According to r²SCAN+U+rVV10, Na2CdMnBr6 (space group R3) has an in-plane (ab) electron effective mass of 0.45 mₑ and an effective electron mass in the c direction of 0.36 mₑ.

According to DFT-r2SCAN, Zr2Ni (space group C2/m, no. 12) has a ΔEf of -0.3 eV per atom. Experimentally, Zr2Ni (I4/mcm) has a formation enthalpy of -112 kJ/mol, or -0.386 eV/atom (powder, calorimetry).